Q: What does HSE03 give for B₂GaN₄Sc in Amm2 (uniaxially strained by +1% along [010])?
A: The computed E_gap is 2.92 eV.

Task: estimate the PBEsol result for In3La in Pm-3m.
Answer: N(E) within ~0.2 eV of E_F 0.534 states/eV per atom

Q: What does PBE+rVV10L give for Ba₂GaO₆Ta in P4/mmm (-1.2% equibiaxial strain in (100))?
A: The volume per atom is 13.4 Å^3/atom.

Q: What does PET-OMat-S+D3(BJ) (machine-learned potential) give for AuN₃Si₂ in Cmc2₁ (+2.4% biaxial strain in (100), no Poisson relaxation)?
A: The ΔE vs. the undeformed cell is 16.88 meV/atom and the average in-plane stress (σ_xx + σ_yy)/2 (tensile > 0) is 9.781 GPa.

Measurements on unstrained Al2O3 (C2/m) find a volume of 9.37 Å³/atom (diffraction).
Q: What does r²SCAN give for theta-Al₂O₃ (uniaxially strained by +1% along [010])?
A: The volume per atom is 9.4 Å^3/atom.

As measured, PbZrO3 (Amm2) has a = 4.134, b = 5.89, c = 5.897 Å (diffraction, on the paper's own axes). As measured, PbZrO3 (Pbam) has a density of 8.3 g/cm³.
Task: estimate the PBE result for PbZrO3 in Amm2.
Answer: unit cell dimension a 4.165 Å, unit-cell edge length b 5.926 Å, lattice parameter c 6.080 Å, mass per unit volume 7.666 g/cm3 and average nearest-neighbor distance ⟨d_NN⟩ 2.113 Å

Q: What does PBE+U give for AlF₆FeLi in P321?
A: The E_f is -3.32 eV atom⁻¹.

When AgBr (Fm-3m) is measured, the shear modulus is 8.78 GPa (rock salt, single crystal, 300 K, Hill average of measured single-crystal constants, ultrasonic pulse), the Young's modulus is 24.7 GPa, the C11 is 56.3 GPa (bromyrite, single crystal, 299 K), the C12 is 33 GPa (rock-salt, single crystal, 300 K) and the C44 is 7.2 GPa (single crystal, 293 K, ultrasonic).
Q: What does r²SCAN give for rock-salt AgBr in Fm-3m?
A: The Voigt–Reuss–Hill shear modulus is 10.01 GPa, the polycrystalline Young's modulus (Hill) is 27.99 GPa, the second-order elastic constant C11 is 66.69 GPa, the second-order elastic constant C12 is 35.58 GPa and the second-order elastic constant C44 is 7.40 GPa.

Task: estimate the SCAN result for C₂Ca₃Hf₃Si₂ in P4̄m2.
Answer: computed E_gap 0.00 eV

Q: What does LDA give for C₂GeSn₂ in Imm2 (remark: without LO-TO splitting)?
A: The maximum zone-center phonon frequency (no LO-TO splitting) is 841 cm^-1.

Q: What does HSE06@PBE give for B₂GeO₆Pb in R3̄?
A: The computed E_gap is 5.03 eV.

Q: What does PET-OMat-S (machine-learned potential) give for Cu₂Na in Fd3̄m?
A: The K_0 is 59 GPa.

Task: estimate the PBE result for BiGe₂LiP₄ in I4̄.
Answer: mass per unit volume 4.266 g/cm3, average nearest-neighbor distance ⟨d_NN⟩ 2.440 Å, unit cell dimension a 6.123 Å, lattice parameter c 10.07 Å and ⟨d_NN⟩ (Li site, 4-fold coordination) 2.532 Å

When GaS (P63/mmc) is measured, the volume is 21.57 Å³/atom (diffraction).
Q: What does PBE+D3(BJ) give for GaS in Fm3̄m?
A: The volume per atom is 17.6 Å^3/atom.

Task: estimate the PBE result for Co₆P₃W₂ in Pmmn.
Answer: E_f -0.39 eV atom⁻¹

Q: What does HSE03 give for BN₂Sc in P3m1 (using the AlBN₂ cell parameters)?
A: The computed minimum direct energy gap is 2.676 eV.

Q: What does r²SCAN give for In4NPAs2 in P1 (P1 order with 50% unlike pairs)?
A: The mass per unit volume is 5.635 g/cm3, the average nearest-neighbor distance ⟨d_NN⟩ is 2.388 Å, the unit cell dimension a is 7.079 Å, the unit-cell edge length b is 8.167 Å and the lattice parameter c is 8.176 Å.

Task: estimate the RPBE result for Mg₃S₄Zn in Pm3̄m (remark: without LO-TO splitting).
Answer: maximum zone-center phonon frequency (no LO-TO splitting) 286 cm^-1

Task: estimate the PET-OMat-S (machine-learned potential) result for AlFe₃O₆ in R3.
Answer: K_0 196 GPa

Q: What does PBEsol give for BaFe2PAs in I4mm (+2.4% uniaxial strain along [110])?
A: The volume per atom is 18.2 Å^3/atom.

Q: What does PET-OMat-S (machine-learned potential) give for Br₄K₂Pt in P4/mmm (+2.4% equibiaxial strain in (001))?
A: The ΔE vs. the undeformed cell is 2.868 meV/atom and the average in-plane stress (σ_xx + σ_yy)/2 (tensile > 0) is 0.502 GPa.

Experimentally, unstrained CdS (P63mc) has a band gap of 2.4 eV (295 K).
Task: estimate the HSE06@PBE result for greenockite (CdS) (uniaxially strained by -2.4% along [0001]).
Answer: computed E_gap 2.17 eV

Measurements on unstrained FeNaO2 (β, Pna21) find an ordered moment of 4.2 μB (for Fe, 290 K).
Task: estimate the r²SCAN result for FeNaO₂ in C2/m (+2.4% biaxial strain in (100), no Poisson relaxation).
Answer: maximum spin magnetic moment on a single atom 4.091 μ_B

Q: What does PET-OMat-S (machine-learned potential) give for Co₂NiSi₆ in I4/mmm (+2% biaxial strain in (100), no Poisson relaxation)?
A: The ΔE vs. the undeformed cell is 9.651 meV/atom and the average in-plane stress (σ_xx + σ_yy)/2 (tensile > 0) is 5.755 GPa.